compound  symmetry  case  functional  remark  result  experiment
monoclinic SnGe$_3$Si$_2$N$_8$  Pm  uniaxial [100] strain of +2.4%  GGA-PBEsol  -  d$_{max}$ from Si to its first coordination shell 1.809 angstrom; ⟨ε$_⊥$⟩ -0.906 %  -
orthorhombic Zr$_2$NbVSi$_4$  Pmmm  -  PET-OMAD-S (machine-learned potential)  without LO-TO splitting  maximum zone-center phonon frequency (no LO-TO splitting) 406 cm⁻¹  -
Ta3NbTi2C6  C2  at 10 GPa  r²SCAN  -  density of states N(E) averaged over approximately E$_F$ ± 0.4 eV 0.286 states/eV per atom  -
fluorite calcium fluoride  -  uniaxial [001] strain of +1%  GGA-PBEsol  -  atomic volume 13.4 Å³/atom  unstrained CaF2 (Fm-3m): volume 13.59 Å³/atom (298 K, diffraction)
hexagonal Fe$_2$PBi  P$\bar{6}$m2  pressure: 7.5 GPa  GGA-PBE  -  density of states N(E) averaged over approximately E$_F$ ± 0.2 eV 1.025 states/eV per atom; average Fermi velocity 2.265 10⁵ m/s; spin polarisation in the vicinity of the Fermi level -63.75 %; max. atomic spin moment m$_s$ 0.983 μB  -
hexagonal Mg$_7$FeRh$_3$Cu$_3$  P6$_3$/mmc  -  GGA-PBE  -  max. atomic spin moment m$_s$ 2.150 μB  -
B2 MnZn  -  -1.6% biaxial strain parallel to (001)  RPBE  -  density of states N(E) averaged over approximately E$_F$ ± 0.4 eV 0.554 states/eV per atom; max. atomic spin moment m$_s$ 3.740 μB; strain energy per atom -0.259 meV atom⁻¹; half-trace of the in-plane stress tensor (compression negative) 0.063 GPa  unstrained Mn0.50Zn0.50 (alloy, β1, CsCl type, Pm-3m): ordered moment 3.4 μB (for Mn, canted, total Mn moment, neutron diffraction)
trigonal BiSbS$_3$  P3m1  -  DFT-LDA  -  theoretical E$_g$^dir 0.458 eV  -
trigonal MnNbP$_2$  P$\bar{3}$m1  pressure: 1.5 GPa  GGA-PBE  -  atomic volume 14.3 Å³/atom  -
ordered Mo$_{0.5}$W$_{0.5}$Se$_2$  -  sheet  r²SCAN  -  CBM depth below vacuum 5.23 eV  -
V2S3Te  P3m1  on the lattice of Mo2S3Te  HSEsol  -  max. atomic spin moment m$_s$ 1.125 μB  -
tetragonal Ba$_2$Pd$_4$PAs$_3$  P4mm  -1% biaxial strain parallel to (110)  GGA-PBE  -  half-trace of the in-plane stress tensor (compression negative) -0.757 GPa  -
trigonal Ta$_3$NbS$_7$Se  P3m1  -  GGA-PBE  doubtful  density of states N(E) averaged over approximately E$_F$ ± 0.4 eV 0.645 states/eV per atom  -
orthorhombic TaMo$_3$Se$_8$  Imm2  +0.5% biaxial strain parallel to (010)  PBE+D3(BJ)  -  d$_{max}$ from Ta to its first coordination shell 2.570 angstrom; strain perpendicular to the (010) plane -0.209 %  -
monoclinic YScSi$_2$O$_7$  C2/m  -  HSE  -  theoretical E$_g$^dir 6.493 eV  -
tetragonal NbTiCSi  P4/mmm  pressure: 4.5 GPa  GGA-PBEsol  -  density of states N(E) averaged over approximately E$_F$ ± 0.2 eV 0.436 states/eV per atom; average Fermi velocity 4.887 10⁵ m/s  -